{"formula": "V4KO10", "sg": "Cmcm", "observed": "a = 3.678, b = 11.612, c = 18.633 Å (diffraction, on the paper's own axes)", "xc": "LAK", "cell length a [Å]": 3.651, "unit-cell parameter b [Å]": 11.568, "unit-cell edge length c [Å]": 18.989}
{"formula": "Nb3CuO8", "sg": "P2_1/c", "observed": "a = 7.536 Å (powder X-ray diffraction, on the paper's own axes)", "xc": "revPBE", "cell length a [Å]": 7.729, "unit-cell parameter b [Å]": 5.088, "unit-cell edge length c [Å]": 15.651, "unit-cell angle β [°]": 106.67}
{"formula": "D024 Pd3Zr", "observed": "a = 5.612, c = 9.235 Å (DO24)", "xc": "r2SCAN+rVV10", "cell length a [Å]": 5.621, "unit-cell edge length c [Å]": 9.244}
{"formula": "AsI3", "sg": "R-3", "observed": "a = 7.208 Å (BiI3 type)", "xc": "B3LYP", "remark": "it relaxed far from the starting structure", "cell length a [Å]": 8.263, "unit-cell edge length c [Å]": 33.789}
{"formula": "1T-CrTe2", "observed": "a = 3.796, c = 6.026 Å (1.6 K, neutron powder diffraction)", "xc": "MS2", "cell length a [Å]": 3.795, "unit-cell edge length c [Å]": 6.042}
{"formula": "Sn3NaK3Se8", "sg": "P4/nbm", "xc": "r2SCAN", "cell length a [Å]": 8.239, "unit-cell edge length c [Å]": 13.799}
{"formula": "paraelectric RbH2PO4", "sg": "I-42d", "observed": "a = 7.606, c = 7.301 Å (KDP type, 298 K)", "xc": "HSE06", "cell length a [Å]": 7.632, "unit-cell edge length c [Å]": 7.332}
{"formula": "dolomite (CaMgC2O6)", "observed": "a = 4.808, c = 16.01 Å (dolomite)", "xc": "PBE0", "cell length a [Å]": 4.808, "unit-cell edge length c [Å]": 16.078}